cubic aluminum phosphide, uniaxial strain ε = +2.4% along [001]
functional: PBEsol on HSE06 bands+SOC
directionally averaged electron mobility at room temperature: 567.2 cm²/(V s)
electron mobility μe in the loading direction at room temperature: 719.1 cm²/(V s)
average electron mobility perpendicular to the stress at room temperature: 491.2 cm²/(V s)
direction-averaged hole drift mobility at room temperature: 148.1 cm²/(V s)
longitudinal hole mobility μh (along the stress, T = 300 K): 130.2 cm²/(V s)
mean transverse hole mobility μh (⊥ loading axis, T = 300 K): 157.1 cm²/(V s)
lab value: unstrained AlP (F-43m): electron mobility 80 cm²/(V s) (295 K, Hall mobility)

rhombohedral Zn2STe [R3m], biaxially strained by +2.25% in the (0001) plane
functional: PBEsol on HSE06 bands+SOC
directionally averaged electron mobility at room temperature: 423.0 cm²/(V s)
average electron mobility in the strained plane at room temperature: 409.2 cm²/(V s)
electron drift mobility at room temperature, perpendicular to the strain plane: 450.6 cm²/(V s)
direction-averaged hole drift mobility at room temperature: 157.6 cm²/(V s)
300 K average hole mobility in the plane of the applied strain: 217.1 cm²/(V s)
μh (300 K, perpendicular to the strained plane): 38.48 cm²/(V s)

B3 beryllium telluride
functional: PBEsol on HSE06 bands+SOC
directionally averaged electron mobility at room temperature: 460.0 cm²/(V s)
direction-averaged hole drift mobility at room temperature: 626.9 cm²/(V s)
lab value: hole mobility 20 cm²/(V s) (zincblende, 298 K)

B3 zinc oxide, uniaxial strain ε = -2.4% along [110]
functional: PBEsol on HSE06 bands+SOC
directionally averaged electron mobility at room temperature: 306.9 cm²/(V s)
electron mobility μe in the loading direction at room temperature: 297.7 cm²/(V s)
average electron mobility perpendicular to the stress at room temperature: 311.4 cm²/(V s)
lab value: unstrained ZnO (adamantine, P63mc): electron mobility 200 cm²/(V s) (300 K, Hall mobility)

BGaP2 [P-4m2]
functional: PBEsol on HSE06 bands+SOC
directionally averaged electron mobility at room temperature: 1198 cm²/(V s)
mobility of electrons parallel to the c axis at room temperature: 1804 cm²/(V s)
direction-averaged hole drift mobility at room temperature: 644.9 cm²/(V s)
300 K ab-plane hole mobility μh: 600.3 cm²/(V s)

tetragonal GaB2N2P [I-4m2], biaxially strained by +2.4% in the (001) plane
functional: PBEsol on HSE06 bands+SOC
directionally averaged electron mobility at room temperature: 151.5 cm²/(V s)
average electron mobility in the strained plane at room temperature: 207.1 cm²/(V s)
electron drift mobility at room temperature, perpendicular to the strain plane: 40.48 cm²/(V s)
direction-averaged hole drift mobility at room temperature: 118.5 cm²/(V s)
300 K average hole mobility in the plane of the applied strain: 135.9 cm²/(V s)
μh (300 K, perpendicular to the strained plane): 83.69 cm²/(V s)

rhombohedral aluminum carbide, at 16 GPa
functional: PBEsol on HSE06 bands+SOC
directionally averaged electron mobility at room temperature: 315.8 cm²/(V s)
ab-plane electron mobility μe at room temperature: 386.8 cm²/(V s)
mobility of electrons parallel to the c axis at room temperature: 173.8 cm²/(V s)
direction-averaged hole drift mobility at room temperature: 20.91 cm²/(V s)
300 K ab-plane hole mobility μh: 26.46 cm²/(V s)
out-of-plane (c-axis) hole mobility at room temperature: 9.812 cm²/(V s)

ZnSiN2 [R3m], -0.75% biaxial strain in the (0001) plane
functional: PBEsol on HSE06 bands+SOC
directionally averaged electron mobility at room temperature: 735.7 cm²/(V s)
average electron mobility in the strained plane at room temperature: 851.6 cm²/(V s)
electron drift mobility at room temperature, perpendicular to the strain plane: 503.9 cm²/(V s)
direction-averaged hole drift mobility at room temperature: 43.89 cm²/(V s)
300 K average hole mobility in the plane of the applied strain: 61.10 cm²/(V s)
μh (300 K, perpendicular to the strained plane): 9.460 cm²/(V s)

tetragonal InBN2 [P-4m2], biaxially strained by -0.5% in the (001) plane
functional: PBEsol on HSE06 bands+SOC
directionally averaged electron mobility at room temperature: 698.2 cm²/(V s)
average electron mobility in the strained plane at room temperature: 696.1 cm²/(V s)
electron drift mobility at room temperature, perpendicular to the strain plane: 702.5 cm²/(V s)
direction-averaged hole drift mobility at room temperature: 86.30 cm²/(V s)
300 K average hole mobility in the plane of the applied strain: 87.26 cm²/(V s)
μh (300 K, perpendicular to the strained plane): 84.38 cm²/(V s)

trigonal InAlN2 [P3m1], biaxially strained by -2.4% in the (10-10) plane
functional: PBEsol on HSE06 bands+SOC
directionally averaged electron mobility at room temperature: 766.3 cm²/(V s)
average electron mobility in the strained plane at room temperature: 751.9 cm²/(V s)
electron drift mobility at room temperature, perpendicular to the strain plane: 795.3 cm²/(V s)
direction-averaged hole drift mobility at room temperature: 57.88 cm²/(V s)
300 K average hole mobility in the plane of the applied strain: 71.47 cm²/(V s)
μh (300 K, perpendicular to the strained plane): 30.71 cm²/(V s)

InGaN2 [R3m]
functional: PBEsol on HSE06 bands+SOC
directionally averaged electron mobility at room temperature: 2593 cm²/(V s)
ab-plane electron mobility μe at room temperature: 2497 cm²/(V s)
mobility of electrons parallel to the c axis at room temperature: 2785 cm²/(V s)
electron mobility μe in the loading direction at room temperature: 2785 cm²/(V s)
average electron mobility perpendicular to the stress at room temperature: 2497 cm²/(V s)
direction-averaged hole drift mobility at room temperature: 86.45 cm²/(V s)

cubic BAs [F-43m], at 5 GPa
functional: PBEsol on HSE06 bands+SOC
directionally averaged electron mobility at room temperature: 1414 cm²/(V s)
direction-averaged hole drift mobility at room temperature: 2108 cm²/(V s)

wurtzite indium phosphide
functional: PBEsol on HSE06 bands+SOC
remark: doubtful
directionally averaged electron mobility at room temperature: 3243 cm²/(V s)
ab-plane electron mobility μe at room temperature: 3079 cm²/(V s)
mobility of electrons parallel to the c axis at room temperature: 3571 cm²/(V s)
300 K ab-plane hole mobility μh: 156.6 cm²/(V s)
lab value: InP (F-43m): electron mobility 4600 cm²/(V s) (295 K); InP (cubic, F-43m): electron mobility 4600 cm²/(V s) (300 K); InP (phase not stated): electron mobility 4600 cm²/(V s) (single crystal, 298 K, typical bulk value); InP (zincblende, F-43m): hole mobility 0.015 m²/(V s) (298 K)

wurtzite indium nitride, biaxially strained by +1.5% in the (0001) plane
functional: PBEsol on HSE06 bands+SOC
directionally averaged electron mobility at room temperature: 5089 cm²/(V s)
average electron mobility in the strained plane at room temperature: 5506 cm²/(V s)
electron drift mobility at room temperature, perpendicular to the strain plane: 4255 cm²/(V s)
direction-averaged hole drift mobility at room temperature: 60.91 cm²/(V s)
300 K average hole mobility in the plane of the applied strain: 46.46 cm²/(V s)
μh (300 K, perpendicular to the strained plane): 89.83 cm²/(V s)
lab value: InN (wurtzite, P63mc): electron mobility 3200 cm²/(V s) (298 K, low doping); unstrained InN (wurtzite, P63mc): hole mobility 30 cm²/(V s) (300 K)

2H-zinc sulfide, at 16 GPa
functional: PBEsol on HSE06 bands+SOC
directionally averaged electron mobility at room temperature: 292.1 cm²/(V s)
mobility of electrons parallel to the c axis at room temperature: 300.0 cm²/(V s)
direction-averaged hole drift mobility at room temperature: 71.22 cm²/(V s)
300 K ab-plane hole mobility μh: 82.45 cm²/(V s)
out-of-plane (c-axis) hole mobility at room temperature: 48.77 cm²/(V s)
lab value: ZnS (cubic, F-43m) at ambient pressure: hole mobility 0.001 m²/(V s) (298 K); ZnS (phase not stated) at ambient pressure: electron mobility 180 cm²/(V s) (300 K, high-purity), hole mobility 10 cm²/(V s) (300 K, high purity), hole mobility 10 cm²/(V s) (300 K, high-purity); ZnS (wurtzite, P63mc) at ambient pressure: electron mobility 165 cm²/(V s) (along c, drift mobility)

wurtzite silicon carbide, biaxially strained by -1.5% in the (0001) plane
functional: PBEsol on HSE06 bands+SOC
directionally averaged electron mobility at room temperature: 1652 cm²/(V s)
electron drift mobility at room temperature, perpendicular to the strain plane: 2217 cm²/(V s)
direction-averaged hole drift mobility at room temperature: 138.6 cm²/(V s)
300 K average hole mobility in the plane of the applied strain: 149.8 cm²/(V s)
μh (300 K, perpendicular to the strained plane): 116.1 cm²/(V s)
lab value: unstrained SiC (6-layer polytype, P63mc): hole mobility 90 cm²/(V s) (300 K, handbook's upper value for pure samples); unstrained SiC (α, 6H, P63mc): electron mobility 400 cm²/(V s) (298 K)

zinc-blende gallium phosphide, at 2 GPa
functional: PBEsol on HSE06 bands+SOC
directionally averaged electron mobility at room temperature: 287.5 cm²/(V s)
direction-averaged hole drift mobility at room temperature: 260.5 cm²/(V s)
lab value: GaP (F-43m) at ambient pressure: hole mobility 150 cm²/(V s) (300 K, handbook's upper value for pure samples); GaP (zinc blende, F-43m) at ambient pressure: electron mobility 190 cm²/(V s) (300 K)

wurtzite aluminum nitride, biaxially strained by +2% in the (0001) plane
functional: PBEsol on HSE06 bands+SOC
directionally averaged electron mobility at room temperature: 708.5 cm²/(V s)
average electron mobility in the strained plane at room temperature: 852.1 cm²/(V s)
electron drift mobility at room temperature, perpendicular to the strain plane: 421.1 cm²/(V s)
direction-averaged hole drift mobility at room temperature: 81.44 cm²/(V s)
300 K average hole mobility in the plane of the applied strain: 39.54 cm²/(V s)
μh (300 K, perpendicular to the strained plane): 165.2 cm²/(V s)
lab value: unstrained AlN (P63mc): electron mobility 426 cm²/(V s), hole mobility 14 cm²/(V s) (298 K)

monoclinic AlBN2 [Cm]
functional: PBEsol on HSE06 bands+SOC
directionally averaged electron mobility at room temperature: 147.4 cm²/(V s)
average electron mobility in the strained plane at room temperature: 170.3 cm²/(V s)
electron drift mobility at room temperature, perpendicular to the strain plane: 101.7 cm²/(V s)

trigonal SrGaSiH [P3m1]
functional: PBEsol on HSE06 bands+SOC
directionally averaged electron mobility at room temperature: 253.0 cm²/(V s)
ab-plane electron mobility μe at room temperature: 327.2 cm²/(V s)
mobility of electrons parallel to the c axis at room temperature: 104.6 cm²/(V s)
average electron mobility in the strained plane at room temperature: 327.2 cm²/(V s)
electron drift mobility at room temperature, perpendicular to the strain plane: 104.6 cm²/(V s)
direction-averaged hole drift mobility at room temperature: 249.0 cm²/(V s)

antifluorite magnesium silicide, uniaxial strain ε = +1% along [111]
functional: PBEsol on HSE06 bands+SOC
directionally averaged electron mobility at room temperature: 485.1 cm²/(V s)
electron mobility μe in the loading direction at room temperature: 608.8 cm²/(V s)
average electron mobility perpendicular to the stress at room temperature: 423.2 cm²/(V s)
direction-averaged hole drift mobility at room temperature: 172.6 cm²/(V s)
longitudinal hole mobility μh (along the stress, T = 300 K): 79.07 cm²/(V s)
mean transverse hole mobility μh (⊥ loading axis, T = 300 K): 219.3 cm²/(V s)
lab value: unstrained Mg2Si (Fm-3m): electron mobility 405 cm²/(V s) (300 K); unstrained Mg2Si (antifluorite, Fm-3m): hole mobility 70 cm²/(V s) (298 K)

AlBAs2 [P-4m2]
functional: PBEsol on HSE06 bands+SOC
directionally averaged electron mobility at room temperature: 197.8 cm²/(V s)
ab-plane electron mobility μe at room temperature: 169.2 cm²/(V s)
mobility of electrons parallel to the c axis at room temperature: 255.0 cm²/(V s)
average electron mobility in the strained plane at room temperature: 169.2 cm²/(V s)
electron drift mobility at room temperature, perpendicular to the strain plane: 255.0 cm²/(V s)
300 K ab-plane hole mobility μh: 864.7 cm²/(V s)

RbYS2 [R-3m], -1% biaxial strain in the (0001) plane
functional: PBEsol on HSE06 bands+SOC
directionally averaged electron mobility at room temperature: 37.49 cm²/(V s)
average electron mobility in the strained plane at room temperature: 41.20 cm²/(V s)
electron drift mobility at room temperature, perpendicular to the strain plane: 30.07 cm²/(V s)

orthorhombic SnSiO4 [Cmmm]
functional: PBEsol on HSE06 bands+SOC
directionally averaged electron mobility at room temperature: 310.4 cm²/(V s)

trigonal GaBPSb [P3m1], uniaxial strain ε = -4.5% along [0001]
functional: PBEsol on HSE06 bands+SOC
directionally averaged electron mobility at room temperature: 284.6 cm²/(V s)
electron mobility μe in the loading direction at room temperature: 94.96 cm²/(V s)
average electron mobility perpendicular to the stress at room temperature: 379.5 cm²/(V s)
direction-averaged hole drift mobility at room temperature: 1830 cm²/(V s)
longitudinal hole mobility μh (along the stress, T = 300 K): 938.0 cm²/(V s)
mean transverse hole mobility μh (⊥ loading axis, T = 300 K): 2276 cm²/(V s)

rhombohedral magnesium germanium nitride [R-3m], uniaxial strain ε = +1.6% along [0001]
functional: PBEsol on HSE06 bands+SOC
directionally averaged electron mobility at room temperature: 402.5 cm²/(V s)
electron mobility μe in the loading direction at room temperature: 314.9 cm²/(V s)
average electron mobility perpendicular to the stress at room temperature: 446.2 cm²/(V s)
direction-averaged hole drift mobility at room temperature: 68.90 cm²/(V s)
longitudinal hole mobility μh (along the stress, T = 300 K): 16.33 cm²/(V s)
mean transverse hole mobility μh (⊥ loading axis, T = 300 K): 95.19 cm²/(V s)

cooperite (platinum(II) sulfide)
functional: PBEsol on HSE06 bands+SOC
directionally averaged electron mobility at room temperature: 385.2 cm²/(V s)
ab-plane electron mobility μe at room temperature: 261.9 cm²/(V s)
mobility of electrons parallel to the c axis at room temperature: 631.6 cm²/(V s)
electron mobility μe in the loading direction at room temperature: 631.6 cm²/(V s)
average electron mobility perpendicular to the stress at room temperature: 261.9 cm²/(V s)

rhombohedral sodium indate [R-3m], uniaxial strain ε = -1.5% along [0001]
functional: PBEsol on HSE06 bands+SOC
directionally averaged electron mobility at room temperature: 203.2 cm²/(V s)
electron mobility μe in the loading direction at room temperature: 160.6 cm²/(V s)
average electron mobility perpendicular to the stress at room temperature: 224.4 cm²/(V s)

tetragonal GaAl2N3 [I4/mmm], biaxially strained by -2.25% in the (100) plane
functional: PBEsol on HSE06 bands+SOC
directionally averaged electron mobility at room temperature: 493.3 cm²/(V s)
average electron mobility in the strained plane at room temperature: 419.1 cm²/(V s)
electron drift mobility at room temperature, perpendicular to the strain plane: 641.6 cm²/(V s)
direction-averaged hole drift mobility at room temperature: 80.73 cm²/(V s)
300 K average hole mobility in the plane of the applied strain: 107.6 cm²/(V s)
μh (300 K, perpendicular to the strained plane): 27.03 cm²/(V s)

rock-salt strontium telluride [Fm-3m], at 1 GPa
functional: PBEsol on HSE06 bands+SOC
directionally averaged electron mobility at room temperature: 80.33 cm²/(V s)
direction-averaged hole drift mobility at room temperature: 61.25 cm²/(V s)

rhombohedral AlBNAs [R3m]
functional: PBEsol on HSE06 bands+SOC
directionally averaged electron mobility at room temperature: 391.9 cm²/(V s)
ab-plane electron mobility μe at room temperature: 369.4 cm²/(V s)
mobility of electrons parallel to the c axis at room temperature: 437.1 cm²/(V s)
electron mobility μe in the loading direction at room temperature: 437.1 cm²/(V s)
average electron mobility perpendicular to the stress at room temperature: 369.4 cm²/(V s)

zinc-blende BP [F-43m], -2.4% uniaxial strain along [111]
functional: PBEsol on HSE06 bands+SOC
directionally averaged electron mobility at room temperature: 733.4 cm²/(V s)
electron mobility μe in the loading direction at room temperature: 497.8 cm²/(V s)
average electron mobility perpendicular to the stress at room temperature: 851.2 cm²/(V s)
direction-averaged hole drift mobility at room temperature: 3628 cm²/(V s)
longitudinal hole mobility μh (along the stress, T = 300 K): 7242 cm²/(V s)
mean transverse hole mobility μh (⊥ loading axis, T = 300 K): 1821 cm²/(V s)
lab value: BP (F-43m): hole mobility 500 cm²/(V s) (1e+18 carriers per cm³, 295 K); unstrained BP (F-43m): electron mobility 40 cm²/(V s) (300 K)